Simulation summary

crystal  space group  measured  theory  mean atomic volume [Å³/atom]
tetragonal MnCoP  P4/nmm  MnCoP (Pnma): volume = 11.68 Å³/atom (diffraction)  r²SCAN+rVV10  11.4